Simulation summary

Formula	Space group	Case	Functional	Remark	Result	measured
orthorhombic Ta3SbO10	Amm2	-	DFT-LDA	doubtful: it includes the strain energy of another functional's geometry	energy of formation -2.60 eV/atom	-
cubic PbCrSr2O6	Fm-3m	-	DFT (PBEsol)	-	energy of formation -2.06 eV/atom	-
trigonal GaBP2	P3m1	[0001] axis strained uniaxially by +1%	DFT (PBE)	-	volume 16.1 Å³/atom	-
tetragonal Zn2SeTe	P-4m2	[110] axis strained uniaxially by +2%	HSE06@PBE	-	theoretical band gap 1.64 eV	unstrained ZnSe0.5Te0.5 (alloy, F-43m): band gap 2.3 eV
tetragonal TiZrHf2O8	P-42m	biaxially strained by +1.5% in the (001) plane, cell otherwise fixed	PET-OMat-S (machine-learned potential)	-	energy relative to the unstrained cell 7.652 meV/atom; mean in-plane stress, positive in tension 7.174 GPa	-
orthorhombic Ni3PtFe4	Cmmm	[010] axis strained uniaxially by -1%	DFT (PBE)	-	theoretical band gap 0.00 eV	-
tetragonal Mo3P	I-42m	-	LAK	-	theoretical band gap 0.00 eV	band gap 0 eV (a metal, no gap)
hexagonal MoW2NbSe8	P-6m2	under biaxial strain of -1.5% in the (0001) plane	PW91	-	density of states within about 0.4 eV of the Fermi level 0.225 states/eV per atom	-